Simulation summary

CrTe4V (P2/m)
functional: vdW-DF-cx
DOS within ~0.2 eV of E_F: 0.753 states/eV per atom
spin polarization near the Fermi level: 68.58 %
largest local magnetic moment (spin contribution): 2.727 Bohr magnetons

Lu2VCrO6 (P4/mmm)
functional: TPSS
DOS within ~0.2 eV of E_F: 0.285 states/eV per atom
spin polarization near the Fermi level: 46.39 %
largest local magnetic moment (spin contribution): 2.584 Bohr magnetons

Ni6BSi2 (P-62m), -0.5% biaxial strain in the (0001) plane
functional: PBEsol
DOS within ~0.2 eV of E_F: 0.451 states/eV per atom

β-RuTa
functional: PBEsol
DOS within ~0.2 eV of E_F: 1.537 states/eV per atom
mean Fermi speed: 3.477 10⁵ m/s

B1 zirconium(III) nitride
functional: LAK
DOS within ~0.2 eV of E_F: 0.334 states/eV per atom
mean Fermi speed: 10.25 10⁵ m/s
G_VRH: 148.4 GPa
E_Hill: 371.9 GPa
elastic stiffness coefficient c11: 524.2 GPa
elastic stiffness coefficient c12: 113.8 GPa
observed: shear modulus 157 GPa (cubic rocksalt), Young's modulus 510 GPa (fcc), C11 471 GPa (295 K, neutron scattering), C12 88 GPa (rock salt)

CuHf2Ni (Amm2)
functional: revTPSS
DOS within ~0.2 eV of E_F: 0.980 states/eV per atom
mean Fermi speed: 2.195 10⁵ m/s

HfPtSi2 (Pmn21), (100) plane strained biaxially by +3%, remaining dimensions unchanged
functional: PBE
DOS within ~0.2 eV of E_F: 0.281 states/eV per atom
strain energy per atom: 23.80 meV/atom
direction-averaged in-plane stress σ_ip (positive for tension): 4.309 GPa

CN3Zr4 (Cmmm), +1.5% equibiaxial strain in (001)
functional: LDA
DOS within ~0.2 eV of E_F: 0.290 states/eV per atom

CoPdCu (P-3m1), +1.5% biaxial strain in the (0001) plane
functional: PBE
DOS within ~0.2 eV of E_F: 0.964 states/eV per atom
spin polarization near the Fermi level: -65.28 %
largest local magnetic moment (spin contribution): 1.771 Bohr magnetons

AlCoNi2 (P3m1), at 2.5 gigapascals
functional: LDA
DOS within ~0.2 eV of E_F: 1.210 states/eV per atom
mean Fermi speed: 2.109 10⁵ m/s
spin polarization near the Fermi level: -41.03 %
largest local magnetic moment (spin contribution): 1.089 Bohr magnetons

CdMgO6W2 (R3)
functional: r2SCAN
DOS within ~0.2 eV of E_F: 0.552 states/eV per atom

CoRh (Cmcm)
functional: PBE
remark: not the ground state
DOS within ~0.2 eV of E_F: 1.437 states/eV per atom
mean Fermi speed: 2.128 10⁵ m/s
spin polarization near the Fermi level: 11.24 %
largest local magnetic moment (spin contribution): 1.765 Bohr magnetons

C4HfZr3 (P4/mmm), -1% equibiaxial strain in (001)
functional: PBE
DOS within ~0.2 eV of E_F: 0.140 states/eV per atom

CSi7 (Amm2), -0.5% uniaxial strain along [010]
functional: PBE
DOS within ~0.2 eV of E_F: 0.090 states/eV per atom

La2CoNi (R3m), at 6 GPa
functional: PBE
DOS within ~0.2 eV of E_F: 1.234 states/eV per atom

C2HgTi2 (P4mm), +0.75% strain applied along the [110] axis
functional: r2SCAN
DOS within ~0.2 eV of E_F: 0.272 states/eV per atom

N4NbTa2V (P3m1), at 6 gigapascals
functional: LDA
DOS within ~0.2 eV of E_F: 0.338 states/eV per atom

CoHfNiSi2 (I-4m2), shear strain of +2.4% between the [001] and [110] directions
functional: PBE
DOS within ~0.2 eV of E_F: 0.537 states/eV per atom
spin polarization near the Fermi level: 9.30 %
largest local magnetic moment (spin contribution): 0.523 Bohr magnetons

Co6TaW (P-6m2)
functional: PBEsol
DOS within ~0.2 eV of E_F: 0.960 states/eV per atom

FeMnNi3Pt3 (P-4m2), (001) plane strained biaxially by +3%, remaining dimensions unchanged
functional: PBE
DOS within ~0.2 eV of E_F: 0.658 states/eV per atom
spin polarization near the Fermi level: -33.99 %
largest local magnetic moment (spin contribution): 3.773 Bohr magnetons
strain energy per atom: 29.01 meV/atom
direction-averaged in-plane stress σ_ip (positive for tension): 10.98 GPa

Al2NP (P-4m2)
functional: revPBE
DOS within ~0.2 eV of E_F: 0.071 states/eV per atom
G_VRH: 62.72 GPa
E_Hill: 158.1 GPa
elastic stiffness coefficient c11: 196.6 GPa
elastic stiffness coefficient c12: 52.30 GPa
elastic stiffness coefficient c13: 85.44 GPa

Ag2GeLi (Fm-3m)
functional: PBEsol+D3(BJ)
DOS within ~0.2 eV of E_F: 0.254 states/eV per atom
mean Fermi speed: 9.833 10⁵ m/s

C3Ge3Sn2 (P3m1)
functional: r2SCAN
DOS within ~0.2 eV of E_F: 0.112 states/eV per atom

CuNiPdSn (F-43m)
functional: LDA (VWN)
DOS within ~0.2 eV of E_F: 0.490 states/eV per atom
mean Fermi speed: 7.159 10⁵ m/s

AgAuTa6 (Pm-3)
functional: PBE
DOS within ~0.2 eV of E_F: 1.382 states/eV per atom

Fe2Pt (R32)
functional: vdW-DF
DOS within ~0.2 eV of E_F: 1.093 states/eV per atom
spin polarization near the Fermi level: -68.64 %
largest local magnetic moment (spin contribution): 2.805 Bohr magnetons

Co2PtNiSi4 (Pm), +2% biaxial strain in the (010) plane
functional: r2SCAN
DOS within ~0.2 eV of E_F: 0.310 states/eV per atom

BiO6Pb2Ta (P4/mmm)
functional: LAK
DOS within ~0.2 eV of E_F: 0.158 states/eV per atom

W3Mo2 (Fmmm)
functional: SCAN
DOS within ~0.2 eV of E_F: 0.487 states/eV per atom

AgIn4 (I4/mmm)
functional: PW91
DOS within ~0.2 eV of E_F: 0.397 states/eV per atom

indium metal (In) (Im-3m)
functional: PBEsol+D3(BJ)
remark: doubtful: the k-mesh, or the interpolation on it, may be too coarse
DOS within ~0.2 eV of E_F: 0.433 states/eV per atom
mean Fermi speed: 16.02 10⁵ m/s

CdRbSb (P4/nmm), constrained to the KCdSb lattice
functional: PBEsol
DOS within ~0.2 eV of E_F: 0.083 states/eV per atom
G_VRH: 11.82 GPa
E_Hill: 31.67 GPa
elastic stiffness coefficient c11: 56.69 GPa
elastic stiffness coefficient c12: 17.09 GPa
elastic stiffness coefficient c13: 24.01 GPa